Fe3PbGe2 in P-6m2
functional: HSE06 hybrid DFT
net magnetic moment μ: 1.39 Bohr magnetons per atom

alpha-calcium fluoride
functional: DFT-LDA
volume per atom: 12.6 Å^3/atom
expt.: volume 13.50 Å³/atom (100 K, diffraction)

NaLuO2 in P6_3/mmc, +2% uniaxial strain along [1-100], other dimensions held
functional: r2SCAN+rVV10
strain energy E_s: 4.066 meV/atom
uniaxial stress (tension positive): 4.903 GPa

La2Zn3Hg3Si2 in C2
functional: SOGGA
ΔH_f: -0.46 eV per atom